As measured, MnPtSb (F-43m) has a net moment of 1.37 μB/atom (at 2 K, by SQUID magnetometry, on a single crystal).
Q: What does LDA give for half-Heusler MnPtSb?
A: The magnetic moment is 1.33 μB per atom.

Q: What does vdW-DF-cx give for a (110)-oriented slab of FePt (≈8 Å thick, Fe → Co substitution at the outermost Fe sites)?
A: The magnetic moment is 1.41 μB per atom.

Task: estimate the GGA-PBEsol result for MnZnF2Cl2 in No. 65.
Answer: magnetic moment 0.83 μB per atom

When Fe3Pt (Pm-3m) is measured, the saturation moment per atom is 2.2 μB (Cu3Au (L1_2) type, ordered, extrapolated to 0 K, magnetization).
Task: estimate the GGA-PBEsol result for L12-ordered Fe3Pt.
Answer: magnetic moment 2.07 μB per atom

Q: What does GGA-PBE give for the (001) surface of Co in Fm-3m (12.3 Å film)?
A: The magnetic moment is 1.73 μB per atom.

Task: estimate the LDA result for RbFeMo2O8(10-10) in No. 164 (t_film = 4.9 Å).
Answer: magnetic moment 0.21 μB per atom

Task: estimate the LDA result for the (110) surface of TiCo in Pm-3m (10.4 Å film) (remark: doubtful).
Answer: magnetic moment 0.00 μB per atom

Task: estimate the GGA-PBEsol result for Fe3Co3NiPd2(10-10) in No. 157 (t_film = 7.7 Å) (remark: doubtful).
Answer: magnetic moment 1.65 μB per atom

Task: estimate the r²SCAN result for the (001) surface of CoPd in C2/m (8.7 Å film).
Answer: magnetic moment 1.19 μB per atom

Q: What does vdW-DF-C09 give for a (10-10)-oriented slab of CdO (≈12 Å thick, Cd → Ni substitution at the outermost Cd sites)?
A: The magnetic moment is 0.24 μB per atom.

Q: What does LDA give for a (001)-oriented slab of Cr (≈10 Å thick, Cr → Co substitution at the outermost Cr sites)?
A: The magnetic moment is 0.34 μB per atom.

Q: What does vdW-DF-C09 give for the (11-20) surface of AuCrO2 in R-3m (6.1 Å film)?
A: The magnetic moment is 0.75 μB per atom.

Task: estimate the r²SCAN result for the (100) surface of CaMnSn in P4/nmm (6.7 Å film) (remark: not the ground state).
Answer: magnetic moment 1.30 μB per atom

Q: What does GGA-PBEsol give for MnFeTe2 in No. 164?
A: The magnetic moment is 1.19 μB per atom.

Task: estimate the LDA result for the (110) surface of Heusler TiCo2Sn in Fm-3m (8.5 Å film).
Answer: magnetic moment 0.05 μB per atom

Q: What does GGA-PBE give for the (110) surface of CrFeNiCu in P4mm (5.2 Å film) (remark: doubtful)?
A: The magnetic moment is 1.20 μB per atom.

Q: What does GGA-PBE give for FeCoPt2(110) in No. 47 (t_film = 6.6 Å) (remark: doubtful)?
A: The magnetic moment is 1.46 μB per atom.

Task: estimate the LDA result for CoCu2(001) in No. 139 (t_film = 11.0 Å).
Answer: magnetic moment 0.56 μB per atom

Task: estimate the GGA-PBE result for a (10-10) film of Nb2C (about 8 Å thick, with Ti for the outermost Nb).
Answer: magnetic moment 0.15 μB per atom

Q: What does r²SCAN give for full-Heusler Co2FeSi(110) (t_film = 5.9 Å)?
A: The magnetic moment is 1.40 μB per atom.

Q: What does GGA-PBEsol give for Co3Ag3Cu3InPd2 in No. 156?
A: The magnetic moment is 0.40 μB per atom.

Task: estimate the MS2 result for HfMoWTiO8 in Pmmm.
Answer: magnetic moment 0.26 μB per atom

In the lab, Ni (Fm-3m) shows a saturation moment per atom of 0.606 μB (fcc, 0 K).
Task: estimate the LDA result for Ni in Fm-3m.
Answer: magnetic moment 0.61 μB per atom

Task: estimate the optB88-vdW result for Co4C in No. 221.
Answer: magnetic moment 1.05 μB per atom

Task: estimate the GGA-PBE result for R-MnO2(001) (t_film = 4.6 Å) (remark: not the ground state).
Answer: magnetic moment 1.00 μB per atom

Task: estimate the GGA-PBEsol result for FeCoNi2(110) in No. 47 (t_film = 6.0 Å).
Answer: magnetic moment 1.45 μB per atom

Task: estimate the rVV10 result for the (100) surface of Cu2Sb-type MnAlGe in P4/nmm (3.8 Å film).
Answer: magnetic moment 0.90 μB per atom

Task: estimate the LDA result for B2 MnPd in Pm-3m (remark: not the ground state).
Answer: magnetic moment 2.14 μB per atom

Task: estimate the GGA-PBEsol result for CeGa2Al2 in No. 139.
Answer: magnetic moment 0.13 μB per atom

In the lab, MnPt3 (Pm-3m) shows a saturation moment per atom of 1.01 μB (Cu3Au type, 0 K, ordered state).
Task: estimate the LDA result for Cu3Au-type MnPt3.
Answer: magnetic moment 1.02 μB per atom

Experimentally, Fe0.6Ni0.4 (alloy, Fm-3m) has a saturation moment per atom of 1.78 μB (magnetisation).
Task: estimate the r²SCAN result for Fe3Ni2 in I4/mmm.
Answer: magnetic moment 1.95 μB per atom

Task: estimate the GGA-PBE result for CrAu4(110) in No. 87 (t_film = 9.2 Å).
Answer: magnetic moment 0.80 μB per atom